DFT results

| Compound | Symmetry | System | Functional | Cell volume per atom [Å³ per atom] | measured |
|---|---|---|---|---|---|
| BaMg$_{2}$P$_{2}$ | P-3m1, no. 164 | +1.2% biaxial strain in the (10-10) plane | AM05 | 25.4 | - |
| BaAg$_{2}$GeS$_{4}$ | I-42m, no. 121 | - | PBEsol | 22.9 | volume 23.36 Å³/atom (diffraction) |